DFT results

| Crystal | Space group | Case | Functional | Remark | Result | experiment |
|---|---|---|---|---|---|---|
| TiGeSi | Fdd2 | (010) surface, 10.8 Å film | DFT (PBEsol) | - | mean NN distance 2.563 Å; separation of the film's two opposite outermost atomic planes 8.842 Å; min. internuclear distance 2.535 Å | - |
| beta-elemental tin(110) | - | 10.5 Å slab | DFT (PBE) | - | surface energy 0.5 J/m^2 | Sn (I41/amd): mean surface energy = 0.685 J/m² (in Sn vapour, wire stretching) |
| GeSi2N4 | P21/m | (010) surface, 5.9 Å film | PBE+D3 | - | theoretical band gap E_g 1.6 eV | - |
| GaBP2(11-20) | P3m1, no. 156 | 3.5 Å slab | PET-MAD-S 1.6 (machine-learned potential) | - | surface energy 0.5 J/m^2 | - |
| NiCoS2(10-10) | P-3m1, no. 164 | 5.8 Å slab | DFT (PBEsol) | - | surface energy 0.6 J/m^2 | - |
| chalcopyrite silver gallium ditelluride | - | Ti-on-Ga substitution, sublattice concentration 1/8 | DFT (r2SCAN) | - | substitutional energy -0.3 eV | - |
| ZrSeTe | P3m1 | sheet, 1 layer | PBE+D3(BJ) | - | average DOS within approximately ±0.2 eV of the Fermi level 0.263 states/eV per atom | - |
| GaSbTe3 | R3m, no. 160 | sheet, 3 monolayers | PBEsol+D3 | doubtful | average DOS within approximately ±0.2 eV of the Fermi level 0.331 states/eV per atom | - |
| ordered InSe0.5S0.5 | P-3m1, no. 164 | sheet, 2 monolayers | PBE+D2 | - | ionization energy 6.0 eV | - |
| trigonal tellurium(0001) | - | 13.9 Å slab | DFT (PBE) | - | surface energy 0.5 J/m^2 | - |
| lutetium(III) nitride | - | (001) film, film thickness ~10 Å | DFT (r2SCAN) | - | ionization energy 3.4 eV | - |
| pyrite-type iridium(IV) oxide(110) | - | 5.2 Å slab | vdW-DF2 | doubtful: the cells may differ in a second way, such as a distortion that only some of them made, so their differences needn't come from the stated change | average DOS within approximately ±0.2 eV of the Fermi level 0.384 states/eV per atom | - |
| TiFe6Ge6 | P6/mmm, no. 191 | - | WC | - | average DOS within approximately ±0.4 eV of the Fermi level 0.829 states/eV per atom; spin polarisation near the Fermi level -16.50 %; highest spin magnetic moment among all atomic sites 2.005 μB | ordered moment = 1.68 μB (for Fe, 2 K, powder neutron diffraction) |
| Mg4Zn3O7 | C2/m, no. 12 | F-on-O substitution (site 4 of 4), sublattice concentration 1/21 | DFT (PBE) | - | cell parameter a 9.725 Å; lattice parameter b 4.314 Å; cell length c 6.779 Å; avg. dopant–NN distance (6 neighbors) 2.284 Å; change in cell volume per atom 2.266 % | - |
| ScNbSi2(010) | Pmc21, no. 26 | 10.4 Å slab | DFT (r2SCAN) | - | surface energy 2.0 J/m^2 | - |
| Hg2PBr | R3m | (11-20) surface, 8.6 Å film | revPBE | - | theoretical smallest direct gap 1.589 eV | - |
| C | R-3m | - | rVV10 | - | cell parameter a 2.470 Å; cell length c 20.61 Å; volumetric mass density 2.197 g/cm^3; mean NN distance 1.426 Å; mean layer spacing 3.436 Å | C (phase not stated): density = 3.52 g/cm³ (single crystal, 298 K, listed as crystal) |
| LiAgSe(100) | P21, no. 4 | 4.1 Å slab | DFT (PBEsol) | - | mean NN distance 2.507 Å; separation of the film's two opposite outermost atomic planes 3.264 Å; min. internuclear distance 2.470 Å | - |
| ordered Cs2HgTe0.5S1.5 | Pm, no. 6 | - | DFT (PBEsol) | - | conduction-band effective mass 0.50 m0 | - |
| NbMo2CN2 | P3m1 | - | DFT (PBE) | - | average DOS within approximately ±0.2 eV of the Fermi level 0.332 states/eV per atom | - |
| TiIrSi2 | Pmn21 | (100) surface, 7.9 Å film | DFT (r2SCAN) | - | work function Φ 4.8 eV | - |
| Ba2H3NO6 | P-62m, no. 189 | - | MACE-MPA-0 (machine-learned potential) | - | formation energy -1.7 eV per atom | - |
| ordered In0.5Ga0.5S(100) | Pmn21, no. 31 | 5.7 Å slab | DFT (r2SCAN) | - | theoretical smallest direct gap 1.648 eV | - |
| Sb3GaSe4Te2 | - | Br substituting for Se (site 1 of 4) in a sheet, 1 in 8 | PBE+D3(BJ) | doubtful | net spin magnetization integrated over the cell 0.006 μB; highest spin magnetic moment among all atomic sites 0.001 μB | - |